First-principles data

aluminum antimonate (Cmmm) was studied in DFT-HSE06, where its cell volume per atom equals 10.2 Å3/atom.

Within DFT-r2SCAN, monoclinic BaBiO3 (C2/m) is found to have a cell volume per atom of 16.6 Å3/atom. Experimentally, it has a volume of 16.51 Å³/atom (diffraction).

Within DFT-r2SCAN, ScTaBe7 (R-3m) is found to have a magnetic moment per atom of 0.00 μB/atom.

ZnGe2Cl6 (P-31m) was studied in DFT-r2SCAN, where its shear modulus of elasticity equals 7 GPa and its Young's modulus (Y) equals 18 GPa.

Within DFT-r2SCAN, Cu3NiSiS5 (P1) (wavelength: 555, thickness: 200) is found to have a minimum plasma energy over polarizations of 0.75 eV, a second-highest principal plasma energy divided by the highest of 0.82, a power reflection coefficient at 555 nm of 10 %, a LSPR quality factor −ε′/ε″ (λ = 555 nm) of 0.00, a CIELAB L* of 40 and a redness (a*) of 7.

Nb2N3 (Pnma) was studied in DFT-r2SCAN, where its cell volume per atom equals 10.0 Å3/atom.

Within DFT-r2SCAN, Mg2NiCu3 (R-3m) (spin-orbit: if heavy) is found to have an electrical resistivity of a square nanowire 8 nm wide at 300 K (r2SCAN, with any SOC correction) of 18.8 uOhm cm.

Within G₀W₀@r2SCAN, before the exciton, Ruddlesden-Popper Ba2SnO4 (I4/mmm) is found to have a one-shot GW bandgap before subtracting the exciton binding energy of 4.89 eV.

Within Boltzmann equation in the hybrid HSE06, AlWO4 (C2/m) (temperature: 300) is found to have an orientationally averaged κph at T = 300 K from the BTE with HSE06 force constants of 31.80 W/(m·K), a κL along the lowest-κ direction at 300 K (HSE06, BTE) of 18.04 W/(m·K), a κL,max/κL,min at 300 K (HSE06, BTE) of 2.46, an average phonon linewidth as a percentage of frequency at 300 K from a BTE calculation at the HSE06 level of 0.90 % and a relative weight of the Wigner coherence term in κ_lat at 300 K (BTE with the HSE06 hybrid functional) of 1.51 %.

Within DFT-r2SCAN, the (105) surface of Sr2Mn2OSe2F2 (I4/mmm) is found to have a γ_surf of 0.64 J/m².

RbSnBi(210) (Pnma) was studied in DFT-r2SCAN, where its γ_surf equals 0.17 J/m².

TiW3(013) (Immm) was studied in DFT-r2SCAN, where its E_vac − EF equals 3.99 eV.

Within DFT-PBEsol, BaPt5Si(100) (P4/mmm) is found to have a γ_surf of 0.53 J/m².

Within r2SCAN+U, InV7O18 (P1) is found to have a bulk elastic modulus of 15 GPa.

Within r2SCAN+rVV10, cesium germanium trichloride (P21/c) is found to have a cell volume per atom of 32.2 Å3/atom.

Ni3GeO6 (R3) was studied in r2SCAN+U, where its shear modulus of elasticity equals 109 GPa and its Young's modulus (Y) equals 279 GPa.

Within DFT-r2SCAN, TiVFe4Ge2 (R-3m) is found to have a bulk elastic modulus of 150 GPa.

K11Bi5O12 (Cm) was studied in r2SCAN+rVV10, where its highest Bi-209 NQR transition frequency equals 425.5 MHz.

Ag3CuBe2Si2Se8 (P-4) was studied in DFT-HSE06, where its calculated VBM–CBM gap equals 2.47 eV.

Within DFT-r2SCAN, HgBeSe2 (I-42d) is found to have a volumetric mass density of 6.82 g cm⁻³, an energy above the lowest-energy combination of other phases of 30 meV/atom and a cohesive energy Ec of 2.90 eV per atom.

LuCuO3 (Pnma) was studied in an independent-particle absorption spectrum (r2SCAN+U+rVV10), where its theoretical maximum solar cell efficiency for a film 30 nm thick equals 25.9 %.

Within DFT-r2SCAN, ScTiCu3 (I4mm) is found to have a calculated VBM–CBM gap of 0.00 eV.

Ga4SbSi3P3N12 (P-43n) was studied in DFT-r2SCAN, where its shear modulus of elasticity equals 95 GPa and its Young's modulus (Y) equals 241 GPa.

Within DFT-r2SCAN, CoNi3H6 (P1) is found to have a volumetric mass density of 6.31 g cm⁻³, an energy above the lowest-energy combination of other phases of 94 meV/atom, a cohesive energy Ec of 3.19 eV per atom and an electronic DOS g(EF) of 0.22 per eV per atom.